{"formula": "GeSi3C3Sn (11-20) surface", "sg": "P3m1", "case": "8.4 Å film", "xc": "PET-OMat-S (machine-learned potential)", "surface energy [J/m2]": 0.98}
{"formula": "Cd3SSeTe", "sg": "Cm", "xc": "PBE", "bulk modulus [GPa]": 44}
{"formula": "1T-hafnium disulfide", "sg": "P-3m1", "case": "two-dimensional crystal, 2 layers", "xc": "PBE0@PBE", "calculated smallest direct gap [eV]": 3.768}
{"formula": "ordered ZnTe0.75Se0.25", "sg": "Amm2", "xc": "LDA", "energy of formation [eV/atom]": -0.31}
{"formula": "ordered InAs0.4Sb0.6 (11-20) surface", "sg": "R3m", "case": "9.0 Å film", "xc": "PBEsol", "surface energy [J/m2]": 0.43}
{"formula": "NiAgIn4", "sg": "I422", "case": "(100) surface, 10.2 Å film", "xc": "PBE", "mean distance to the nearest neighbour [Å]": 2.704, "distance between the film's outermost nuclei [Å]": 8.790, "shortest distance between two atoms [Å]": 2.636}
{"formula": "ordered Sc0.25In0.5Ga0.25N", "sg": "Cmmm", "xc": "PBE", "remark": "doubtful: the cell's symmetry or starting geometry may have kept it from a lower structure", "energy of formation [eV/atom]": -0.23}
{"formula": "InZn7S8", "sg": "P3m1", "case": "middle pair", "xc": "PBEsol", "lattice constant a [Å]": 7.677, "lattice constant c [Å]": 12.73, "shortest distance between the two In atoms [Å]": 5.432}
{"formula": "ordered InP0.6As0.4 (11-20) surface", "sg": "R3m", "case": "4.2 Å film", "xc": "PBEsol", "ionization energy [eV]": 5.27}
{"formula": "MoW2Si6", "sg": "C222", "xc": "PBE", "energy of formation [eV/atom]": -0.34}
{"formula": "Ge2N2O (010) surface", "sg": "Cmc21", "case": "11.6 Å film", "xc": "PBEsol", "mean distance to the nearest neighbour [Å]": 1.792, "distance between the film's outermost nuclei [Å]": 10.24, "shortest distance between two atoms [Å]": 1.739}
{"formula": "ε-molybdenum trioxide", "case": "two-dimensional crystal, 2 layers", "xc": "HSE06@PBE", "calculated smallest direct gap [eV]": 4.191, "observed": "MoO3 (orthorhombic alpha-MoO3, Pnma): smallest direct gap = 3.2 eV (nanostructure, diffuse reflectance spectroscopy)"}
{"formula": "Ga3PAs2", "sg": "P3m1", "xc": "PBEsol", "lattice constant a [Å]": 3.949, "lattice constant c [Å]": 9.672}
{"formula": "GeSi2", "sg": "P3m1", "case": "(11-20) surface, 7.8 Å film, hydrogen-capped", "xc": "PBE", "ionization energy [eV]": 4.65}
{"formula": "Fe3CoPtNi", "sg": "Amm2", "case": "(010) surface, 3.7 Å film", "xc": "MACE-MPA-0 (machine-learned potential)", "surface energy [J/m2]": 2.08}
{"formula": "HgMn2S3 (100) surface", "sg": "Imm2", "case": "6.1 Å film", "xc": "revPBE", "ionization energy [eV]": 4.27}
{"formula": "CsCl-type FeCo (110) surface", "case": "11.9 Å film", "xc": "PBEsol", "net moment [μB/atom]": 2.22}
{"formula": "In4Al2B2Sb7As", "sg": "Amm2", "xc": "r2SCAN", "density [g/cm³]": 5.385, "mean distance to the nearest neighbour [Å]": 2.484, "lattice constant a [Å]": 8.563, "lattice constant b [Å]": 8.498, "lattice constant c [Å]": 12.39, "mean distance from Sb to its nearest neighbour [Å]": 2.408}
{"formula": "ordered In0.5Ga0.5P", "sg": "Pm", "case": "V_{In}^{0} (site 2 of 3), 24-atom cell", "xc": "PBEsol", "remark": "doubtful", "net spin moment of the cell [μB]": 0.184, "largest spin moment on one atom [μB]": 0.059}
{"formula": "PtSn3S7Se", "sg": "R3m", "case": "V_{S}^{0} (site 3 of 3), 24-atom cell, from the pure elements", "xc": "r2SCAN+rVV10", "remark": "doubtful: it includes the strain energy of another functional's geometry", "defect formation energy [eV]": 2.21}
{"formula": "Cu7AgCd4", "sg": "Amm2", "xc": "PBE", "density [g/cm³]": 8.903, "mean distance to the nearest neighbour [Å]": 2.636, "lattice constant a [Å]": 8.091, "lattice constant b [Å]": 5.078, "lattice constant c [Å]": 9.100, "mean distance from Cu to its 6 nearest neighbours [Å]": 2.546}
{"formula": "ordered Ga0.5Al0.5Sb (11-20) surface", "sg": "R3m", "case": "10.9 Å film", "xc": "PBEsol", "mean distance to the nearest neighbour [Å]": 2.644, "distance between the film's outermost nuclei [Å]": 9.265, "shortest distance between two atoms [Å]": 2.621}
{"formula": "CdHgZn2S4", "sg": "Cm", "xc": "PBEsol", "remark": "without LO-TO splitting", "top optical phonon [cm-1]": 327}
{"formula": "indium antimonide (110) surface", "case": "11.7 Å film", "xc": "PET-OMAD-S+D3(BJ) (machine-learned potential)", "surface energy [J/m2]": 0.65}
{"formula": "SnPb2Se2Te (110) surface", "sg": "I4/mmm", "case": "6.1 Å film", "xc": "LDA", "surface energy [J/m2]": 0.26}
{"formula": "Ni2MnSi", "case": "thin film exposing the (110) face, about 8 Å thick", "xc": "PBE", "lattice constant a [Å]": 4.027, "lattice constant b [Å]": 5.696, "mean distance to the nearest neighbour [Å]": 2.418, "height between the outermost atoms [Å]": 6.476}
{"formula": "Pb2SSe", "sg": "P3m1", "case": "(11-20) surface, 10.1 Å film", "xc": "HSE06@PBE", "calculated band gap [eV]": 1.98, "observed": "bulk PbS0.5Se0.5 (alloy, Fm-3m): band gap = 0.33 eV (300 K)"}
{"formula": "C15 Ni2Zr", "xc": "RPBE", "density of states within about 0.4 eV of the Fermi level [states/eV per atom]": 1.019}
{"formula": "ordered Sn0.25Ge0.75", "sg": "R3m", "case": "In_{Ge} (next to 1 Ge and 3 Sn), 1 in 21", "xc": "r2SCAN", "density of states within about 0.4 eV of the Fermi level [states/eV per atom]": 0.131}
{"formula": "sodium chromium disulfide", "sg": "R-3m", "case": "Cl_{S}, under -3% of biaxial strain in the (0001) plane, 1 in 14", "xc": "WC", "net spin moment of the cell [μB]": 20.02, "largest spin moment on one atom [μB]": 2.873}
{"formula": "Nb2CN", "sg": "R-3m", "xc": "SevenNet-0 (machine-learned potential)", "energy of formation [eV/atom]": -0.77}
{"formula": "As4Se5S", "case": "sheet", "xc": "LDA", "remark": "doubtful: it relaxed to a cell whose proportions differ from the given one's by over 8%", "energy of formation [eV/atom]": 0.01}